wurtzite InN (space group P63mc), -3% biaxial strain in the (10-10) plane
functional: PBE+D3(BJ)
mean atomic volume: 15.2 Å³/atom
experiment: unstrained InN (P63mc): volume = 15.39 Å³/atom (diffraction)

CdSn2O3 (space group C2/m), -1.2% uniaxial strain along [010]
functional: r2SCAN meta-GGA
mean atomic volume: 17.6 Å³/atom

PdNi7 (space group P2/m), +1.5% biaxial strain in the (001) plane
functional: MEAM (force field)
mean atomic volume: 11.8 Å³/atom

ordered Sn₀.₂₅Si₀.₂₅Ge₀.₅ (space group C2/m, #12), biaxially strained by +1% in the (001) plane
functional: GFN1-xTB (tight binding)
mean atomic volume: 25.7 Å³/atom

barium calcium manganese fluoride (BaCa₃Mn₄F₁₆) (space group Cm, #8)
functional: PBE+U
mean atomic volume: 15.2 Å³/atom

intermetallic LiCrRu₂ (space group Fm3̄m, #225), biaxially strained by +1% in the (001) plane
functional: DFT (PBE)
mean atomic volume: 12.5 Å³/atom

Cu
functional: rVV10
mean atomic volume: 12.2 Å³/atom
experiment: volume = 11.81 Å³/atom (diffraction)

barium silver indium oxide (Ba₂AgInO₄) (space group P4/mmm, #123)
functional: DFT (PBE)
mean atomic volume: 19.2 Å³/atom

lead zirconium titanium oxide (Pb₂ZrTiO₆) (space group Pmm2, #25), under uniaxial strain of -1.5% in the [100] direction
functional: SevenNet-0 (machine-learned potential)
mean atomic volume: 14.5 Å³/atom

zirconium sulfide (ZrS₂) (space group P3̄m1, #164)
functional: vdW-DF-cx
mean atomic volume: 21.8 Å³/atom

KCaCoF6 (space group P1)
functional: PBE+U
mean atomic volume: 15.9 Å³/atom

Hf₂ZrGe₂O₁₀ (space group R3m, #160)
functional: PET-OMat-S (machine-learned potential)
mean atomic volume: 10.4 Å³/atom

intermetallic Ta₆Co₈Zn₁₅ (space group Fm3̄m, #225)
functional: DFT (PBE)
mean atomic volume: 14.3 Å³/atom

Cs₄SnPI₃ (space group P6̄m2, #187)
functional: DFT (PBEsol)
mean atomic volume: 54.0 Å³/atom

Zr₂GeSiO₈ (space group Imm2, #44)
functional: rigid-ion Morse (force field)
mean atomic volume: 11.0 Å³/atom

scandium indium yttrium nitride (Sc₂InYN₄) (space group P2/m, #10)
functional: DFT (PBEsol)
mean atomic volume: 12.3 Å³/atom

lithium magnesium aluminum fluoride (LiMgAlF₆) (space group P312, #149)
functional: PET-MAD-S 1.6 (machine-learned potential)
mean atomic volume: 9.7 Å³/atom

Sc4IrCuAl2 (space group R-3m)
functional: SevenNet-0 (machine-learned potential)
mean atomic volume: 18.4 Å³/atom

mercury bismuth bromide (Hg₂BiBr) (space group R3̄m, #166)
functional: r2SCAN meta-GGA
mean atomic volume: 30.2 Å³/atom

ordered Sc₀.₇₅In₀.₂₅N (space group Cmmm, #65), under uniaxial strain of +1% in the [001] direction
functional: DFT (PBE)
mean atomic volume: 11.9 Å³/atom

ordered WS₀.₅Se₁.₅ (space group P3̄m1, #164), P3̄m1-type order, 5% pairs of dissimilar atoms
functional: SevenNet-0+D3(BJ) (machine-learned potential)
mean atomic volume: 19.5 Å³/atom

scandium tantalum oxide (ScTaO₂) (space group Pnnm, #58)
functional: DFT (PBEsol)
mean atomic volume: 10.6 Å³/atom

hcp Sn (space group P6₃/mmc, #194)
functional: rev-vdW-DF2
mean atomic volume: 27.3 Å³/atom
experiment: Sn (I41/amd): volume = 27.05 Å³/atom (diffraction)

W2CrN3 (space group P-6m2)
functional: DFT (PBE)
remark: not the ground state
mean atomic volume: 9.9 Å³/atom

titanium molybdenum nitride (TiMoN₂) (space group P3̄m1, #164)
functional: DFT (PBEsol)
mean atomic volume: 9.6 Å³/atom

lead aluminum tin oxide (PbAl₂SnO₆) (space group P3̄m1, #164)
functional: PBE+D3(BJ)
mean atomic volume: 12.2 Å³/atom

Pt2Ru2GeSi3 (space group Pm), -3% biaxial strain in the (001) plane
functional: DFT (PBE)
mean atomic volume: 14.3 Å³/atom

HfSiS (space group P4/nmm, #129)
functional: r2SCAN+rVV10
mean atomic volume: 16.4 Å³/atom
experiment: volume = 16.52 Å³/atom (diffraction)

Pb₂CGe (space group P3m1, #156)
functional: DFT (PBEsol)
mean atomic volume: 25.3 Å³/atom

lanthanum copper aluminum oxide (LaCu₂AlO₄) (space group C2/m, #12)
functional: SevenNet-l3i5+D3(BJ) (machine-learned potential)
mean atomic volume: 13.6 Å³/atom

ordered Mg₀.₅Zn₀.₅O (space group P3m1, #156), biaxially strained by +1.5% in the (0001) plane
functional: rSCAN
mean atomic volume: 11.9 Å³/atom

beta-SnS
functional: DFT (PBEsol)
mean atomic volume: 22.9 Å³/atom
experiment: SnS (Pnma): volume = 24.54 Å³/atom (diffraction)